Calculated properties

compound & space group & case & functional & calculated band gap [eV] & measured \\
\hline
tetragonal Sr2NbSnO6 & P4/mmm, No. 123 & at 12 GPa & DFT-PBEsol & 0.0 & - \\
rhombohedral ordered Mg0.5Cd0.5Te & R3m, No. 160 & - & DFT-PBE & 1.3 & - \\
orthorhombic Ta2NiS5 & Cmcm, No. 63 & - & r2SCAN+SOC & 0.0 & band gap 0.3 eV (single crystal, 15 K, electronic Raman scattering) \\
L10 MnPd & P4/mmm & +5.4% shear strain between [100] and [001] & DFT-PBEsol & 0.0 & - \\
trigonal TiSn2S6 & P-3m1, No. 164 & +0.8% biaxial strain in the (0001) plane & vdW-DF & 0.4 & - \\
Sc4InN5 & R-3m & +1.5% biaxial strain in the (0001) plane & DFT-PBE & 0.5 & - \\
SrTiO3 & P4mm & on the lattice of BaTiO3 & HSEsol & 3.3 & unstrained SrTiO3 (Pm-3m): band gap 3.2 eV (bulk) \\
2H-SiC & P63mc & at 10 GPa & GFN1-xTB (tight binding) & 2.6 & SiC (P63mc) at ambient pressure: band gap 3.33 eV (optical) \\
trigonal CaCd2P2 & P-3m1, No. 164 & +2% biaxial strain in the (0001) plane, other dimensions held & HSE06@PBE & 1.4 & unstrained CaCd2P2 (P-3m1): band gap 1.58 eV (powder, photoluminescence) \\
Sr2CaMoO6 & Fm-3m & at 3 GPa & PBE0@PBE & 4.6 & Sr2CaMoO6 (P21/c) at ambient pressure: band gap 2.7 eV (powder, diffuse reflectance) \\
monoclinic Mo4SSeTe6 & Pm, No. 6 & -0.75% uniaxial strain along [010] & DFT-r2SCAN & 0.7 & - \\
tetragonal EuZn2Ge2 & I4/mmm, No. 139 & at 0.5 GPa & DFT-PBEsol & 0.0 & - \\
rhombohedral Al4Hf3C6 & R-3m, No. 166 & -2.25% biaxial strain in the (0001) plane & DFT-PBEsol & 0.0 & - \\
YSc2AlN4 & I-4m2 & -0.75% uniaxial strain along [100] & DFT-PBE & 0.4 & - \\
trigonal ordered ZnSe0.5Te0.5 & P3m1, No. 156 & -1.5% biaxial strain in the (11-20) plane, other dimensions held & DFT-PBE & 0.6 & unstrained ZnSe0.5Te0.5 (alloy, F-43m): band gap 2.3 eV \\
orthorhombic BiSbO4 & Cmmm, No. 65 & -0.8% biaxial strain in the (001) plane & DFT-PBEsol & 0.8 & - \\
cubic RbGaO2 & Fd-3m, No. 227 & -1% biaxial strain in the (001) plane & DFT-PBEsol & 2.6 & - \\
rhombohedral Nb4VC5 & R-3m, No. 166 & +1% biaxial strain in the (11-20) plane & DFT-r2SCAN & 0.0 & - \\
novgorodovaite (CaCH2O3Cl) & - & +2% biaxial strain in the (001) plane, other dimensions held & HSE06@PBE & 5.3 & - \\
trigonal Pt2Al3 & P-3m1, No. 164 & at 5 GPa & DFT-r2SCAN & 0.0 & - \\
PbTe & - & ultrathin sheet & DFT-PBEsol & 1.1 & - \\
monoclinic InCuBr3 & P2_1/c, No. 14 & - & DFT-PBEsol & 0.0 & - \\
WO2 & - & sheet & DFT-r2SCAN & 1.5 & - \\
trigonal VSTe & P3m1, No. 156 & on the lattice of HfSTe & rVV10 & 0.0 & - \\
rhombohedral InGa2AlSe6 & R3, No. 146 & - & optB86b-vdW & 0.0 & - \\
rhombohedral LaInSc2O6 & R3, No. 146 & - & DFT-PBE & 3.3 & - \\
In2Al2P3Sb & Amm2 & Ima2 order & DFT-r2SCAN & 1.0 & - \\
trigonal ScGaSb2 & P3m1, No. 156 & - & GW (G0W0@PBE) & 1.1 & - \\
Nb3V2N5 & R-3m & at 4 GPa & DFT-PBEsol & 0.0 & - \\
orthorhombic HfWCo & Fmmm, No. 69 & - & DFT-PBEsol & 0.0 & - \\
trigonal Mg2ZnO3 & P-3m1, No. 164 & +2.4% biaxial strain in the (0001) plane & DFT-r2SCAN & 3.6 & - \\
GaB3N2P2 & Imm2 & - & PBE+D3 & 1.3 & - \\